Calculated properties

compound, space group, case, functional, remark, highest zone-center phonon [cm-1], measured
Ge3Si, P-3m1, "biaxial ε_∥ = +2%, (11-20) plane", Tersoff (force field), without LO-TO splitting, 418, -
SiGe, Ama2, +2% uniaxial strain along [010], MACE-MPA-0 (machine-learned potential), without LO-TO splitting, 393, "Si0.5Ge0.5 (diamond-type random alloy, Fd-3m): highest zone-centre phonon = 490 cm⁻¹ (film, 300 K, Raman scattering)"
SnLiKN2, P-4m2, "(100) in-plane biaxial strain of +1%, no out-of-plane cell relaxation", PET-OMat-S (machine-learned potential), without LO-TO splitting, 519, -
AlFeO3, R32, at 4 GPa, rigid-ion Morse (force field), without LO-TO splitting, 907, -
AlCoMoTi, Pmmm, "(010) in-plane biaxial strain of +3%, no out-of-plane cell relaxation", DFT-PBE, without LO-TO splitting, 341, -
BaMn4O8, R-3m, -, SevenNet-l3i5 (machine-learned potential), without LO-TO splitting, 558, -
AlInCdO4, R3m, same cell size and shape as MgInAlO4, DFT-r2SCAN, without LO-TO splitting, 859, -
PtBaSb, P-6m2, -, DFT-PBE, without LO-TO splitting, 165, -
HfZrO4, P-4m2, "biaxial ε_∥ = +2%, (001) plane", optB88-vdW, without LO-TO splitting, 646, -
Ga2CaP2, P63/mmc, -, DFT (LDA), without LO-TO splitting, 329, -
AlMoTaTi, F-43m, -, PET-OMat-S (machine-learned potential), without LO-TO splitting, 317, -
KScZr2O6, P4/mmm, -, DFT-PBE, without LO-TO splitting, 807, -
B1 HfN, -, -, DFT-PBEsol, without LO-TO splitting, 509, -
CuSbOS, R3m, at 8 GPa, SevenNet-0 (machine-learned potential), without LO-TO splitting, 299, -
Pb3Mg, Pm-3m, same cell size and shape as MgIn3, DFT-PBE, doubtful; without LO-TO splitting, 100, -
Sc2O2Se, I4/mmm, -, SevenNet-0 (machine-learned potential), without LO-TO splitting, 535, -
NiSi2, Fm-3m, -, MACE-MPA-0 (machine-learned potential), without LO-TO splitting, 269, -
ZrAl2SrO6, Imm2, -, MACE-MPA-0 (machine-learned potential), without LO-TO splitting, 747, -
TiPbO3, R3m, -, MACE-MPA-0 (machine-learned potential), without LO-TO splitting, 571, "TiPbO3 (tetragonal, P4mm): highest zone-centre phonon = 794 cm⁻¹ (single crystal, A1(LO3) mode, Raman)"
MgO, Fm-3m, "-2.4% uniaxial strain along [111], other dimensions held", DFT (LDA), without LO-TO splitting, 440, "unstrained MgO (rocksalt, Fm-3m): highest zone-centre phonon = 401 cm⁻¹ (powder, IR absorption)"
wurtzite CdSe, P63mc, -, DFT-PBE, without LO-TO splitting, 174, -
cubic SrF2, Fm-3m, "(110) in-plane biaxial strain of +1%, no out-of-plane cell relaxation", DFT-PBEsol, without LO-TO splitting, 276, "unstrained SrF2 (fluorite, Fm-3m): highest zone-centre phonon = 383 cm⁻¹ (300 K)"
cubic perovskite MoCaO3, Pm-3m, at 12 GPa, DFT-PBE, without LO-TO splitting, 745, -
In2NiSn, P4/mmm, -, PET-OMat-S (machine-learned potential), without LO-TO splitting, 133, -
ZnCd2MgSe4, Pm, -, MACE-MPA-0 (machine-learned potential), without LO-TO splitting, 250, -
CdAl2SnO6, P-6m2, -, MACE-MPA-0 (machine-learned potential), without LO-TO splitting, 705, -
Mo2Nb, P-3m1, "biaxial ε_∥ = +1.2%, (0001) plane", DFT-PBEsol, without LO-TO splitting, 232, -
Al4AsP3, P-43m, -, GFN1-xTB (tight binding), without LO-TO splitting, 380, -
InN, -, "biaxial ε_∥ = +1%, (0001) plane", PBE+D3, without LO-TO splitting, 542, "InN (F-43m): highest zone-centre phonon = 457 cm⁻¹ (film, Raman scattering)"
Ni6NbTa, P4/mmm, -, PET-OMat-S (machine-learned potential), without LO-TO splitting, 240, -
TaNbC2, R-3m, same cell size and shape as HfTaC2, PET-OMAD-S (machine-learned potential), without LO-TO splitting, 644, -
GaS, -, "ultrathin sheet, uniaxial strain of +1.6% in the sheet plane, transverse to the shortest primitive vector, no Poisson relaxation", revPBE+D3(BJ), without LO-TO splitting, 365, -